DFT results

ZnO (F-43m) by PBE+D3 → calculated direct band gap 0.626 eV [experiment: band gap 3.27 eV (zinc blende)]
ordered Ga0.25In0.75N (P-43m) by r²SCANh → calculated direct band gap 0.776 eV
ordered Sn0.125Si0.375Ge0.5 (I-42m) by HSE06@PBE → calculated direct band gap 1.038 eV
zirconium diselenide, freestanding sheet by PBE → calculated direct band gap 1.125 eV
BaCaTi2O6 (P4/mmm), +5.4% shear strain between [110] and [001] by HSE06 → calculated direct band gap 3.518 eV
GeBi2Te4, sheet by WC → calculated direct band gap 1.179 eV
GaAl3PSbAs2 (Amm2), +1.2% biaxial strain in the (001) plane by HSE06@PBE → calculated direct band gap 1.358 eV
strontium titanate (P4mm) by GW (G₀W₀@LDA) → calculated direct band gap 3.875 eV [experiment: SrTiO3 (Pm-3m): smallest direct gap 3.74 eV (photoelectrolysis quantum efficiency)]
aluminum nitride (F-43m), -1% uniaxial strain along [001] by GW (G₀W₀@PBE) → calculated direct band gap 5.407 eV [experiment: AlN (F-43m): smallest direct gap 5.93 eV (film, spectroscopic ellipsometry)]
2H-silver cobalt oxide, +2.25% biaxial strain in the (0001) plane, other dimensions held by PBE+U → calculated direct band gap 1.913 eV
ordered chalcopyrite zinc tin phosphide by PBE0@PBE → calculated direct band gap 2.308 eV [experiment: band gap 1.45 eV (chalcopyrite)]
Al2AsSb (R3m), +0.75% biaxial strain in the (0001) plane by HSE06@PBE → calculated direct band gap 0.908 eV
LiInNCl (R3m) by PBE+D3(BJ) → calculated direct band gap 1.078 eV
Ge5Si9 (R3m), -0.5% biaxial strain in the (10-10) plane by GFN1-xTB (tight binding) → calculated direct band gap 0.935 eV
SnO2 (Fd-3m) by PBE+SOC → calculated direct band gap 1.352 eV [experiment: SnO2 (P42/mnm): band gap 3.6 eV (bulk)]
CdTeMoO6 (P-42_1m), -1% biaxial strain in the (001) plane by HSE06@PBE → calculated direct band gap 4.704 eV [experiment: unstrained CdTeMoO6 (tetragonal, P-421m): band gap 3.59 eV]